First-principles data

Zr-Ga compound ZrGa2 (P6/mmm, No. 191) | HISS | lowest optical phonon frequency at Γ (imaginary shown as negative): 29.44 cm^-1
Ti-Ir-Bi compound Ti6IrBi (Pm-3, No. 200), +1% biaxial strain parallel to (001) | r²SCAN | density of states within about 0.2 eV of the Fermi energy: 0.997 states/eV per atom | strain energy per atom: 2.762 meV/atom | avg. in-plane stress (+ = tension): 2.526 GPa
Ba2 Ge1 O6 Si1 (P2_1, No. 4) | PBEsol | calculated lowest direct band-gap energy E_dir: 4.147 eV
Ac1 Cs1 Se1 Te1 (R3m, No. 160) | HSE06 | calculated electronic band gap: 2.7 eV
ZnHfN2 (I-42d) | MS0 | atomic volume: 13 Å³ per atom
Ti-Hf-Nb-Ir compound TiHfNbIr (F-43m, No. 216) | PBEsol | atomic volume: 16 Å³ per atom
CuAu-ordered CuInS2 | rSCAN | calculated electronic band gap: 0.3 eV; vs lab value: CuInS2 (I-42d): band gap 1.55 eV (bulk)
C1 Hf2 N3 Nb2 (Pmm2, No. 25) | r²SCAN | density of states within about 0.2 eV of the Fermi energy: 0.316 states/eV per atom
As1 Ga1 S4 (I-4, No. 82) | PBEsol | average electron effective mass: 0.69 m0
Ta-Nb-Au compound TaNb3Au (Cmmm, No. 65) | r²SCAN | density: 12.25 g/cm^3 | mean nearest-neighbor separation: 2.810 Å | lattice parameter a: 4.427 Å | unit-cell parameter b: 23.23 Å | unit cell dimension c: 3.461 Å | mean bond length at the Ta site for 14-fold coordination: 3.050 Å
S1 Se3 Zn4 (P-43m, No. 215), pressurized to 4 GPa | LDA | atomic volume: 20 Å³ per atom
LaPdGa2Si (lanthanum palladium gallium silicide) (I4mm, No. 107) | PBEsol | bulk elastic modulus: 99 GPa
ilmenite-type LiNbO3 (R-3, No. 148), shear strain of +3% between the [1-100] and [11-20] directions | r²SCAN | lowest optical phonon frequency at Γ (imaginary shown as negative): 172.9 cm^-1
CsAgSe (cesium silver selenide) (P6_3/mmc, No. 194) | PBEsol (remark: without LO-TO splitting) | highest phonon wavenumber at q = 0 (without LO–TO splitting): 154 cm^-1
KNa2Sb (potassium sodium antimonide) (Fm-3m, No. 225) | AM05 | formation enthalpy: -0.4 eV atom⁻¹
Ta-Pd-Rh-Al compound TaPdRhAl (I4/mmm, No. 139) | HSEsol | calculated electronic band gap: 0.0 eV
Sr2AlVO6 (strontium aluminum vanadium oxide) (Fm-3m, No. 225) | AM05 | atomic volume: 11 Å³ per atom
O1-NiO2 (P-3m1), +1.5% uniaxial strain along [1-100] | rev-vdW-DF2 | atomic volume: 10 Å³ per atom
In-Tl-Bi compound InTlBi2 (I-42d, No. 122) | LDA | lowest optical phonon frequency at Γ (imaginary shown as negative): 13.12 cm^-1
VO2(R), +1.5% biaxial strain parallel to (110) | v2-sregTM | magnetic moment: 0.3 μ_B/atom
Co6Zn3Si2Ge (Cmmm) | SevenNet-0 (machine-learned potential) | atomic volume: 12 Å³ per atom
CuSiO3 (Pmma), +1% biaxial strain in the (001) plane, other dimensions held | vdW-DF-C09 (remark: not the ground state) | largest atomic spin magnetic moment: 0.001 μ_B
Ca-Au-Ag compound CaAu4Ag2 (I4/mmm, No. 139) | r²SCAN | formation enthalpy: -0.4 eV atom⁻¹
Hf2GaC (R-3m) | PET-MAD-S 1.6 (machine-learned potential) | formation enthalpy: -0.9 eV atom⁻¹
MgCdSe2 (magnesium cadmium selenide) (P-4m2, No. 115), +0.75% biaxial strain parallel to (100) | LDA | atomic volume: 27 Å³ per atom
KN3 (R-3m) | LDA | atomic volume: 18 Å³ per atom; vs lab value: KN3 (I4/mcm): volume 16.62 Å³/atom (diffraction)
RbKAuAs (P21/m), -2.25% biaxial strain in the (010) plane | MACE-MPA-0 (machine-learned potential) | strain energy per atom: 4.542 meV/atom | avg. in-plane stress (+ = tension): -1.032 GPa
K2 La2 S1 Se3 (P3m1, No. 156) | GW (G₀W₀@r2SCAN) | calculated electronic band gap: 3.6 eV
BaHfV2O8 (barium hafnium vanadium oxide) (P-3m1, No. 164) | LDA (remark: without LO-TO splitting) | highest phonon wavenumber at q = 0 (without LO–TO splitting): 1013 cm^-1
Zr-Ru-Pt-Zn compound ZrRuPtZn (Pmmm, No. 47) | SevenNet-l3i5 (machine-learned potential) | lowest optical phonon frequency at Γ (imaginary shown as negative): 95.21 cm^-1
La4Te2Se2H3F (Cm) | PET-MAD-S 1.6 (machine-learned potential) | Hill shear modulus: 37.83 GPa | E_Hill: 95.62 GPa | maximum phonon frequency at Γ (simulation cell): 900.1 cm^-1 | La2TeSeH2–La2TeSeF2 mixing energy (P-6m2 endmembers as reference): 2.926 meV/atom | Poisson's ratio (Voigt–Reuss–Hill average): 0.264 | polycrystalline P-wave velocity: 4.354 km s⁻¹
Ge1 La2 Mo1 O8 (I-4, No. 82) | AM05 (remark: doubtful: it includes the strain energy of another functional's geometry) | formation enthalpy: -2.6 eV atom⁻¹